DFT results

Crystal, Space group, observed, Theory, Remark, Result
molybdenum diiodide, Cmce, "a = 15.803, b = 12.562, c = 12.562 Å (diffraction, on the paper's own axes)", r2SCAN, -, unit-cell parameter a 16.677 Å
Cs2W3O9(TeO3), P63, -, rVV10, -, C33 58.2 GPa; C44 21.9 GPa; C66 47.2 GPa
alpha-cesium antimony chloride, P321, -, optB88-vdW, -, enthalpy of formation -1.68 eV atom⁻¹
C14 YOs₂, P6₃/mmc, -, RPBE, -, local spin moment on Os 0.00 Bohr magnetons
potassium hydroxide, P2₁/c, volume 14.04 Å³/atom (diffraction), r2SCAN, -, volume per atom 13.6 Å3/atom
IrGe, Pnma, formation enthalpy -66.2 kJ/mol (by direct synthesis calorimetry), optB88-vdW, -, enthalpy of formation -0.29 eV atom⁻¹
chalcopyrite CuGaSe2, I-42d, bulk modulus 71 GPa (chalcopyrite), rVV10, -, incompressibility 59 GPa
rock-salt magnesium sulfide, Fm3̄m, volume 17.61 Å³/atom (diffraction), "PET-OMat (a learned potential that was trained on PBE), at its own relaxed structure and not DFT's", -, volume per atom 17.8 Å3/atom
A15 vanadium-gallium, Pm3̄n, -, PBE0, -, local spin moment on V 1.79 Bohr magnetons
Ta2AlC MAX phase, P63/mmc, -, r²SCAN-L, -, enthalpy of formation -0.54 eV atom⁻¹
barium manganese fluoride, Cmc2₁, -, revTPSS, in its own antiferromagnetic order, total magnetic moment per atom 0.00 μB per atom
lacunar spinel AlV₄S₈, F4̄3m, -, HSEsol, -, calculated direct band gap 1.49 eV